When wurtzite GaN (P63mc) (-1% biaxial strain in the (0001) plane) is calculated with DFT (PBE), the average volume per atom is 11.7 Å³/atom. In experiments on unstrained GaN (P63mc), the volume is 11.52 Å³/atom (diffraction).